crystal & symmetry & case & method & remark & result & lab value \\
\hline
ordered HgS$_{0.5}$Te$_{0.5}$ & #115 & keeping the Cd$_{2}$STe lattice & GGA-PBEsol & - & mean nearest-neighbor separation 2.622 Å; mean distance between the mercury site and the 4 closest atoms 2.674 Å & - \\
B3 beryllium telluride & - & uniaxially strained by +1% along [111] & GW (G₀W₀@PBE) & - & calculated E$_{g}$^dir 4.500 eV & unstrained BeTe (F-43m): smallest direct gap = 4.1 eV (298 K) \\
face-centered cubic palladium & - & +2.25% isotropic strain within the (001) plane & GGA-PBEsol & - & density of states N(E) averaged over approximately E$_{F}$ ± 0.2 eV 2.088 states/eV per atom; mean Fermi speed 3.024 10⁵ m/s; isotropically averaged Drude plasma energy 7.506 eV; ω$_{p}$ (basal plane) 7.521 eV; Drude plasma energy ħω_p along the c axis 7.475 eV; ⟨ρλ⟩ (orientational average) 4.080 10⁻¹⁶ Ω m² & unstrained Pd (Fm-3m): plasma energy = 6.5 eV (crystalline, Drude fit), plasma energy = 5.5 eV, plasma energy = 6.5 eV (crystalline, Drude range up to 0.16 eV, damping 0.16 eV, optical) \\
GaAlN2 & P3m1 & - & PBEsol on HSE06 bands + SOC & - & μ$_{h}$ (⊥ c, 300 K) 50.70 cm²/Vs; hole mobility along the c axis at 300 K 20.91 cm²/Vs; 300 K average hole mobility in the plane of the applied strain 35.80 cm²/Vs; component of the hole mobility tensor normal to the strained plane at 300 K 50.70 cm²/Vs & Al0.5Ga0.5N (alloy, wurtzite, P63mc): hole mobility = 2.7 cm²/(V s) (film, 2.2e+17 carriers per cm³, p-type, Mg-doped, on AlN/sapphire template) \\
HfNbTiN3 & I4mm & - & PET-OMat-S (machine-learned potential) & - & lowest optical-branch frequency at the BZ center (negative for an imaginary mode) 122.3 1/cm & - \\
RhPtAl$_{2}$ & #123 & - & PET-OMat-S (machine-learned potential) & - & cell volume per atom 14 Å³ per atom & - \\
alpha-quartz silica & - & - & PBE0@PBE & - & calculated E$_{g}$^dir 8.745 eV & SiO2 (P42/mnm): optical gap = 8.75 eV (single crystal, 290 K, optical absorption threshold) \\
K$_{2}$AgP & #63 & - & PET-OMAD-S (machine-learned potential) & without LO-TO splitting & highest Γ-point phonon frequency 298 1/cm & - \\
CdAgSb & F-43m & on the lattice of MgAgSb & revTPSS & - & density of states N(E) averaged over approximately E$_{F}$ ± 0.2 eV 0.293 states/eV per atom; mean Fermi speed 9.216 10⁵ m/s & - \\
HfSiC$_{2}$ & #156 & uniaxially strained by +3% along [1$\bar{1}$00] & GGA-PBEsol & without LO-TO splitting & highest Γ-point phonon frequency 775 1/cm & - \\
zinc germanium nitride & #166 & - & GGA-PBE & - & lowest optical-branch frequency at the BZ center (negative for an imaginary mode) 75.11 1/cm & - \\
LiBePS$_{4}$ & #82 & - & GGA-PBEsol & - & hole effective mass (harmonic mean over directions) 1.136 m_e; G$_{Hill}$ 19.97 GPa; aggregate Young's modulus Y (VRH) 50.92 GPa; single-crystal elastic constant C11 64.57 GPa; single-crystal elastic constant C12 16.38 GPa & - \\
NaTl-type LiGa & - & - & GGA-PBEsol & - & cell volume per atom 15 Å³ per atom & volume = 14.67 Å³/atom (diffraction) \\
famatinite-type In$_{0.25}$Ga$_{0.75}$P & - & - & GGA-PBEsol & without LO-TO splitting & highest Γ-point phonon frequency 381 1/cm & - \\
Na4Cl3F & Pm-3m & - & GGA-PBEsol & - & θ$_{D}$ from elastic constants 333.6 K & - \\
LiF & Fm-3m & +1% biaxial strain in the (111) plane & revPBE & doubtful & hole effective mass (harmonic mean over directions) 2.340 m_e & - \\